Calculated properties

ordered InP0.5As0.5 (space group P3m1) by HSE03 => calculated lowest direct bandgap 0.518 eV
LuN(001) surface (space group Fm-3m), 14.1-Å-thick slab by HSE06 => calculated lowest direct bandgap 1.084 eV [experiment: bulk LuN (Fm-3m): smallest direct gap = 1.55 eV (optical absorption edge)]
GaSe (space group C2/m), sheet, 2 layers by rev-vdW-DF2 => calculated lowest direct bandgap 1.659 eV [experiment: bulk GaSe (2H epsilon layered hexagonal, P-6m2): smallest direct gap = 2.02 eV (300 K, optical absorption)]
Mg2CdZnO4 (space group P4mm), (110) surface, 8.8 Å film by PBEsol => calculated lowest direct bandgap 1.811 eV
alpha-Ga2O3(10-11) surface, 8.4-Å-thick slab by HSE06@PBE => calculated lowest direct bandgap 3.394 eV [experiment: bulk Ga2O3 (α (corundum), R-3c): smallest direct gap = 5.3 eV]
Sb2Se3 (space group Pnma), free-standing 2D crystal, thickness of 2 layers by HSE06 (remark: doubtful: the step to a band edge, which was taken from another method's bands, may not hold here) => calculated lowest direct bandgap 1.364 eV [experiment: bulk Sb2Se3 (orthorhombic, Pnma): smallest direct gap = 1.17 eV (298 K)]
Al2NP(11-20) surface (space group R3m), 8.6-Å-thick slab by rSCAN => calculated lowest direct bandgap 1.332 eV
β-Ge3N4(0001) surface, 4.7-Å-thick slab by HSE06@PBE => calculated lowest direct bandgap 1.374 eV
In3Al2GaP3As3 (space group Cm) by PBEsol => calculated lowest direct bandgap 0.941 eV
SrSnS3(010) surface (space group Pnma), 5.8-Å-thick slab by PBE0@PBE => calculated lowest direct bandgap 3.341 eV
Hf2S3O(001) surface (space group P21), 13.1-Å-thick slab by HSE06@PBE => calculated lowest direct bandgap 2.768 eV
ordered Sn0.5Si0.5O2(100) surface (space group Pmn21), 7.5-Å-thick slab by HSE06+D3(BJ) (remark: doubtful: the cell's symmetry or starting geometry may have kept it from a lower structure) => calculated lowest direct bandgap 1.940 eV
SnGeO4 (space group P-421m), (100) surface, 9.2 Å film by PBE0@PBE => calculated lowest direct bandgap 4.020 eV
rhombohedral BiI3 (space group R-3) by HSE06+D3(BJ) => calculated lowest direct bandgap 3.019 eV [experiment: smallest direct gap = 1.96 eV (single crystal, spectroscopic ellipsometry)]
α-SnSe (space group Pnma), free-standing 2D crystal, thickness of 2 layers by HSE06@PBE => calculated lowest direct bandgap 1.477 eV [experiment: bulk SnSe (orthorhombic (GeS-type, Pnma)): smallest direct gap = 1.07 eV (single crystal, 20 K, photoreflectance)]
GaP, (110) film, about 8 Å thick by LDA => calculated lowest direct bandgap 1.701 eV